DFT results

Y2ScMg8 (space group C2/m); r²SCAN (remark: metallic, and in good metals electrons carry most of the heat); ratio of bulk to shear moduli (K/G): 2.09; v_l: 5.20 km s⁻¹; sound velocity v_T (shear mode): 2.81 km s⁻¹; mean acoustic wave velocity: 3.14 km s⁻¹; Debye characteristic temperature: 322 K; κ_min: 0.71 W/m-K
Mg4Pt2Ag (space group R-3m); r²SCAN (remark: metallic, and in good metals electrons carry most of the heat); ratio of bulk to shear moduli (K/G): 2.53; v_l: 4.15 km s⁻¹; sound velocity v_T (shear mode): 2.11 km s⁻¹; mean acoustic wave velocity: 2.37 km s⁻¹; Debye characteristic temperature: 269 K; κ_min: 0.68 W/m-K
CH5B9Br5Cs (space group P4/nmm); r²SCAN+rVV10; ratio of bulk to shear moduli (K/G): 2.11; v_l: 2.60 km s⁻¹; sound velocity v_T (shear mode): 1.40 km s⁻¹; mean acoustic wave velocity: 1.56 km s⁻¹; Debye characteristic temperature: 180 K; κ_min: 0.45 W/m-K
Bi4SnS7 (space group P21/m); r²SCAN+rVV10; ratio of bulk to shear moduli (K/G): 2.00; v_l: 2.93 km s⁻¹; sound velocity v_T (shear mode): 1.60 km s⁻¹; mean acoustic wave velocity: 1.79 km s⁻¹; Debye characteristic temperature: 181 K; κ_min: 0.40 W/m-K
BaIn2Si2 (space group Cmcm); r²SCAN (remark: metallic, and in good metals electrons carry most of the heat); ratio of bulk to shear moduli (K/G): 1.90; v_l: 4.07 km s⁻¹; sound velocity v_T (shear mode): 2.27 km s⁻¹; mean acoustic wave velocity: 2.52 km s⁻¹; Debye characteristic temperature: 249 K; κ_min: 0.53 W/m-K
C10H22Br2N4O2 (space group P-1); r²SCAN+rVV10; ratio of bulk to shear moduli (K/G): 2.42; v_l: 3.92 km s⁻¹; sound velocity v_T (shear mode): 2.03 km s⁻¹; mean acoustic wave velocity: 2.27 km s⁻¹; Debye characteristic temperature: 327 K; κ_min: 1.0 W/m-K
BaCaPb (space group Pnma); r²SCAN; ratio of bulk to shear moduli (K/G): 1.49; v_l: 3.10 km s⁻¹; sound velocity v_T (shear mode): 1.84 km s⁻¹; mean acoustic wave velocity: 2.04 km s⁻¹; Debye characteristic temperature: 179 K; κ_min: 0.33 W/m-K
Ca2Pt3Sn5 (space group Pnma); r²SCAN (remark: metallic, and in good metals electrons carry most of the heat); ratio of bulk to shear moduli (K/G): 2.23; v_l: 3.93 km s⁻¹; sound velocity v_T (shear mode): 2.08 km s⁻¹; mean acoustic wave velocity: 2.32 km s⁻¹; Debye characteristic temperature: 247 K; κ_min: 0.57 W/m-K
RuBr3 (space group P63/mcm); r²SCAN+rVV10 (remark: metallic, and in good metals electrons carry most of the heat); ratio of bulk to shear moduli (K/G): 1.92; v_l: 2.53 km s⁻¹; sound velocity v_T (shear mode): 1.40 km s⁻¹; mean acoustic wave velocity: 1.56 km s⁻¹; Debye characteristic temperature: 157 K; κ_min: 0.34 W/m-K [measured: RuBr3 (BiI3-type honeycomb, R-3): Debye temperature 159 K (powder, calorimetric, relaxation calorimetry)]
MgRh5In4 (space group P4/mmm); r²SCAN (remark: metallic, and in good metals electrons carry most of the heat); ratio of bulk to shear moduli (K/G): 2.16; v_l: 5.04 km s⁻¹; sound velocity v_T (shear mode): 2.70 km s⁻¹; mean acoustic wave velocity: 3.01 km s⁻¹; Debye characteristic temperature: 355 K; κ_min: 0.91 W/m-K
ZrPt6Zn (space group P4/mmm); r²SCAN (remark: metallic, and in good metals electrons carry most of the heat); ratio of bulk to shear moduli (K/G): 2.69; v_l: 4.46 km s⁻¹; sound velocity v_T (shear mode): 2.23 km s⁻¹; mean acoustic wave velocity: 2.50 km s⁻¹; Debye characteristic temperature: 298 K; κ_min: 0.80 W/m-K
Ba8P5Se (space group I-4); r²SCAN+rVV10 (remark: metallic, and in good metals electrons carry most of the heat); ratio of bulk to shear moduli (K/G): 1.99; v_l: 3.59 km s⁻¹; sound velocity v_T (shear mode): 1.97 km s⁻¹; mean acoustic wave velocity: 2.19 km s⁻¹; Debye characteristic temperature: 203 K; κ_min: 0.41 W/m-K
HfNb3 (space group Immm); r²SCAN (remark: metallic, and in good metals electrons carry most of the heat); ratio of bulk to shear moduli (K/G): 3.67; v_l: 4.53 km s⁻¹; sound velocity v_T (shear mode): 2.03 km s⁻¹; mean acoustic wave velocity: 2.29 km s⁻¹; Debye characteristic temperature: 255 K; κ_min: 0.67 W/m-K
EuMoO4F (space group P21/c); r²SCAN; ratio of bulk to shear moduli (K/G): 2.27; v_l: 4.84 km s⁻¹; sound velocity v_T (shear mode): 2.55 km s⁻¹; mean acoustic wave velocity: 2.85 km s⁻¹; Debye characteristic temperature: 348 K; κ_min: 0.93 W/m-K
TbMn2Si2 (space group I4/mmm); r²SCAN (remark: metallic, and in good metals electrons carry most of the heat); ratio of bulk to shear moduli (K/G): 1.14; v_l: 5.28 km s⁻¹; sound velocity v_T (shear mode): 3.36 km s⁻¹; mean acoustic wave velocity: 3.69 km s⁻¹; Debye characteristic temperature: 431 K; κ_min: 1.0 W/m-K
Cu3GeSeS3 (space group Cm); r²SCAN (remark: metallic, and in good metals electrons carry most of the heat); ratio of bulk to shear moduli (K/G): 2.61; v_l: 5.07 km s⁻¹; sound velocity v_T (shear mode): 2.55 km s⁻¹; mean acoustic wave velocity: 2.86 km s⁻¹; Debye characteristic temperature: 321 K; κ_min: 0.80 W/m-K